Computed values

| formula | space group | system | theory | computed minimum vertical band gap [eV] | observed |
|---|---|---|---|---|---|
| WSSe | P3m1 | +0.75% (0001) biaxial strain | r2SCAN+D3(BJ) | 0.685 | WSSe (alloy, P63/mmc): optical gap 1.77 eV (1 layer, micro-photoluminescence peak) |
| CClN | I4mm | pressurized to 3 GPa | LDA | 3.970 | - |